Formula & Space group & Method & Remark & Result & experiment \\
\hline
TaO2F & P21/c & r2SCAN+rVV10 & - & atomic volume 12 Å³ per atom & - \\
Ba$_2$BiInS$_5$ & Cmc2$_1$ & DFT-PBE & - & atomic volume 28 Å³ per atom & volume 27.36 Å³/atom (293 K, diffraction) \\
V$_4$Si$_2$O$_{11}$ & P-1 & r2SCAN+U & the magnetic order is undecided & magnetic moment per atom 0.0 Bohr magnetons per atom & - \\
GdTl$_8$Ge & Cmcm & DFT-r2SCAN & the magnetic order is undecided & max. atomic moment 7.13 μ_B; magnetization 0.30 T; unsigned degree of spin polarisation at E$_F$ 1 %; energy gain of the FM state over the most stable alternative spin configuration 0.0 meV per magnetic atom & - \\